First-principles data

Crystal; Symmetry; Case; Functional; Result; measured
Ba₇SrTi₈O₂₄; #107; interstitial H atom; r²SCAN, against HSE06's band edges; ΔE_form(H_i, q = +1) at the VBM -1.35 eV; -
Mg2ZnWO6; R3; -; HSE06; calculated E_g^dir 4.65 eV; -
Tl₂Se₂S; #36; -; r²SCAN+rVV10; average volume per atom 28 Å³/atom; -
A-type Pr₂O₃; -; -; r2SCAN; "density 6.85 g/cm^3; formation energy ΔE_cp relative to the most competing phases -439 meV/atom"; density 6.88 g/cm³ (trigonal)
LaPt₃; #221; -; r2SCAN; average volume per atom 19 Å³/atom; volume 16.91 Å³/atom (diffraction)
CuIn31Sn16Se16; P2; -; r²SCAN+rVV10; formation energy -0.3 eV atom⁻¹; -
Mn₃CoSi₄; #146; -; r²SCAN+rVV10; incompressibility 192 GPa; -
Pt5ZnP; P4/mmm; -; r2SCAN; average volume per atom 15 Å³/atom; -
BiAsS₃; #19; -; r²SCAN+rVV10; "density 5.19 g/cm^3; atomisation energy per atom 3.24 eV atom⁻¹"; -
CaCuIn₄; #63; -; r2SCAN; formation energy -0.3 eV atom⁻¹; -
V₇Al₄₅; #12; -; r2SCAN; average volume per atom 16 Å³/atom; -
Fe₄Al₃; #139; -; r2SCAN; formation energy E_f of the most favorable swap defect between two different elements 0.26 eV; -